DFT results

In the lab, CaAgAs (P-62m) shows a volume of 21.32 Å³/atom (diffraction). With DFT (r2SCAN), we obtain for CaAgAs in P-62m, no. 189 a V/N of 21 Å3/atom.